{"formula": "ordered Hf0.75Ti0.25C", "sg": "Pmmm", "xc": "PBEsol", "lattice constant a [Å]": 3.210, "lattice constant b [Å]": 4.542, "lattice constant c [Å]": 6.413, "density [g/cm³]": 11.21, "mean distance to the nearest neighbour [Å]": 2.248, "shortest distance from C to its first shell of neighbours [Å]": 2.230}
{"formula": "Sn2GeSi5", "sg": "P3m1", "xc": "PBEsol", "lattice constant a [Å]": 4.040, "lattice constant c [Å]": 26.75, "density [g/cm³]": 3.956, "mean distance to the nearest neighbour [Å]": 2.425}
{"formula": "Mg3Au", "sg": "P63/mmc", "case": "+0.8% biaxial strain in the (0001) plane", "observed": "unstrained Mg3Au (DO_18, P63/mmc): a = 4.63, c = 8.44 Å", "xc": "PBE", "lattice constant a [Å]": 4.744, "lattice constant c [Å]": 8.504, "density [g/cm³]": 5.407, "mean distance to the nearest neighbour [Å]": 2.758, "shortest distance from Mg to its first shell of neighbours [Å]": 2.739, "longest distance from Mg to its first shell of neighbours [Å]": 3.111}
{"formula": "WMoP2Br2", "sg": "P-6m2", "xc": "rev-vdW-DF2", "lattice constant a [Å]": 3.227, "lattice constant c [Å]": 12.42, "density [g/cm³]": 7.437, "mean distance to the nearest neighbour [Å]": 2.552, "shortest distance from Mo to its first shell of neighbours [Å]": 2.644, "longest distance from Mo to its first shell of neighbours [Å]": 2.644}
{"formula": "Hf2Nb3CN4", "sg": "Cm", "xc": "PBEsol", "lattice constant a [Å]": 10.45, "lattice constant b [Å]": 3.137, "lattice constant c [Å]": 7.680, "density [g/cm³]": 10.63, "mean distance to the nearest neighbour [Å]": 2.179, "β of the conventional cell [°]": 119.1}
{"formula": "manganese selenide", "sg": "R-3m", "case": "at 4 GPa", "observed": "MnSe (Fm-3m) at ambient pressure: density = 5.59 g/cm³", "xc": "PBE", "lattice constant a [Å]": 3.755, "lattice constant c [Å]": 9.156, "density [g/cm³]": 5.967, "mean distance to the nearest neighbour [Å]": 2.651, "shortest distance from Se to its first shell of neighbours [Å]": 2.651, "longest distance from Se to its first shell of neighbours [Å]": 2.651}
{"formula": "Fe3CdSn", "sg": "R3m", "case": "+1.5% biaxial strain in the (0001) plane", "xc": "PBE", "lattice constant a [Å]": 5.376, "lattice constant c [Å]": 19.76, "density [g/cm³]": 8.029, "mean distance to the nearest neighbour [Å]": 2.576, "shortest distance from Sn to its first shell of neighbours [Å]": 2.700, "longest distance from Sn to its first shell of neighbours [Å]": 3.107}
{"formula": "InAl2P2As", "sg": "P3m1", "xc": "PBEsol", "lattice constant a [Å]": 4.003, "lattice constant c [Å]": 9.866, "density [g/cm³]": 3.707, "mean distance to the nearest neighbour [Å]": 2.429}
{"formula": "24R-silicon carbide", "observed": "a = 3.073, c = 52.78 Å (21R (ccchcch stacking), hexagonal axes); SiC (phase not stated): density = 3.2 g/cm³ (fibre)", "xc": "PBE", "lattice constant a [Å]": 3.094, "lattice constant c [Å]": 60.71, "density [g/cm³]": 3.175, "mean distance to the nearest neighbour [Å]": 1.895, "shortest distance from C to its first shell of neighbours [Å]": 1.894, "longest distance from C to its first shell of neighbours [Å]": 1.902}
{"formula": "PAsO4", "sg": "Pnma", "observed": "a = 8.431, b = 5.023, c = 7.204 Å (diffraction, on the paper's own axes)", "xc": "r²SCAN+D3(BJ)", "lattice constant a [Å]": 8.304, "lattice constant b [Å]": 5.034, "lattice constant c [Å]": 7.116, "density [g/cm³]": 3.793, "mean distance to the nearest neighbour [Å]": 1.576, "shortest distance from P to its first shell of neighbours [Å]": 1.478}
{"formula": "Ti4PtNi3Si4", "sg": "Pm", "case": "-2.4% biaxial strain in the (001) plane", "xc": "r2SCAN", "lattice constant a [Å]": 6.041, "lattice constant b [Å]": 3.588, "lattice constant c [Å]": 7.198, "density [g/cm³]": 7.185, "mean distance to the nearest neighbour [Å]": 2.381, "shortest distance from Si to its first shell of neighbours [Å]": 2.247}
{"formula": "Pb3ZrTi2O9", "sg": "Pmm2", "case": "-1.5% biaxial strain in the (010) plane", "xc": "PBEsol", "lattice constant a [Å]": 3.904, "lattice constant b [Å]": 11.91, "lattice constant c [Å]": 4.207, "density [g/cm³]": 8.083, "mean distance to the nearest neighbour [Å]": 2.022, "shortest distance from Zr to its first shell of neighbours [Å]": 1.958}
{"formula": "Pt7Si4", "sg": "Imm2", "case": "+1% biaxial strain in the (100) plane", "xc": "PBEsol", "lattice constant a [Å]": 3.669, "lattice constant b [Å]": 12.11, "lattice constant c [Å]": 7.196, "density [g/cm³]": 15.35, "mean distance to the nearest neighbour [Å]": 2.423, "shortest distance from Pt to its first shell of neighbours [Å]": 2.360}
{"formula": "Sn5SSeTe3", "sg": "I4mm", "xc": "PBE", "lattice constant a [Å]": 4.430, "lattice constant c [Å]": 31.37, "density [g/cm³]": 5.865, "mean distance to the nearest neighbour [Å]": 2.939, "shortest distance from Se to its first shell of neighbours [Å]": 2.816, "longest distance from Se to its first shell of neighbours [Å]": 3.321}
{"formula": "zinc metasilicate", "sg": "Ibam", "case": "+2.4% uniaxial strain along [001]", "observed": "unstrained ZnSiO3 (amorphous): density = 3.86 g/cm³ (glass)", "xc": "PBE", "lattice constant a [Å]": 9.438, "lattice constant b [Å]": 10.79, "lattice constant c [Å]": 5.665, "density [g/cm³]": 3.258, "mean distance to the nearest neighbour [Å]": 1.706, "shortest distance from Si to its first shell of neighbours [Å]": 1.635}
{"formula": "BaMg14Ga", "sg": "Amm2", "case": "-0.5% biaxial strain in the (010) plane", "xc": "LDA", "lattice constant a [Å]": 10.12, "lattice constant b [Å]": 6.324, "lattice constant c [Å]": 11.53, "density [g/cm³]": 2.464, "mean distance to the nearest neighbour [Å]": 3.017, "shortest distance from Mg to its first shell of neighbours [Å]": 2.823}
{"formula": "Ga5AlN6", "sg": "P31m", "case": "+0.75% biaxial strain in the (0001) plane", "xc": "PBE", "lattice constant a [Å]": 5.588, "lattice constant c [Å]": 5.193, "density [g/cm³]": 5.435, "mean distance to the nearest neighbour [Å]": 1.947, "shortest distance from N to its first shell of neighbours [Å]": 1.911, "longest distance from N to its first shell of neighbours [Å]": 1.985}
{"formula": "MnFe2Co", "sg": "C2/m", "case": "-3.6% uniaxial strain along [100]", "xc": "PBE", "lattice constant a [Å]": 8.218, "lattice constant b [Å]": 4.019, "lattice constant c [Å]": 5.760, "density [g/cm³]": 8.345, "mean distance to the nearest neighbour [Å]": 2.389, "shortest distance from Mn to its first shell of neighbours [Å]": 2.386}
{"formula": "Rb3VF7", "sg": "P4/mbm", "xc": "PBE+U", "lattice constant a [Å]": 8.332, "lattice constant c [Å]": 5.964}
{"formula": "MoSeTe", "sg": "Pm", "xc": "rev-vdW-DF2", "lattice constant a [Å]": 5.910, "lattice constant b [Å]": 3.417, "lattice constant c [Å]": 13.65, "density [g/cm³]": 7.288, "mean distance to the nearest neighbour [Å]": 2.606, "β of the conventional cell [°]": 90.81}
{"formula": "Cs4HfSnCl12", "sg": "R-3m", "case": "-3% biaxial strain in the (10-10) plane", "xc": "PBEsol", "lattice constant a [Å]": 7.390, "lattice constant c [Å]": 34.72, "density [g/cm³]": 3.914, "mean distance to the nearest neighbour [Å]": 2.688, "shortest distance from Sn to its first shell of neighbours [Å]": 2.443, "longest distance from Sn to its first shell of neighbours [Å]": 2.456}
{"formula": "hexagonal WO3", "sg": "P6/mmm", "case": "at 5 GPa", "observed": "WO3 (P21/c) at ambient pressure: density = 7.16 g/cm³; WO3 (P6/mmm) at ambient pressure: a = 7.298, c = 3.899 Å (diffraction)", "xc": "PBE", "lattice constant a [Å]": 7.385, "lattice constant c [Å]": 3.806, "density [g/cm³]": 6.424, "mean distance to the nearest neighbour [Å]": 1.905, "shortest distance from W to its first shell of neighbours [Å]": 1.903, "longest distance from W to its first shell of neighbours [Å]": 1.906}
{"formula": "ZrTi3Si4", "sg": "Pm", "xc": "PBEsol", "lattice constant a [Å]": 5.056, "lattice constant b [Å]": 3.661, "lattice constant c [Å]": 6.596, "density [g/cm³]": 4.722, "mean distance to the nearest neighbour [Å]": 2.498, "β of the conventional cell [°]": 90.67}
{"formula": "GeSi3O8", "sg": "C2", "case": "-0.8% biaxial strain in the (001) plane", "xc": "PBEsol", "lattice constant a [Å]": 7.058, "lattice constant b [Å]": 7.053, "lattice constant c [Å]": 7.003, "density [g/cm³]": 2.714, "mean distance to the nearest neighbour [Å]": 1.634, "shortest distance from Ge to its first shell of neighbours [Å]": 1.741}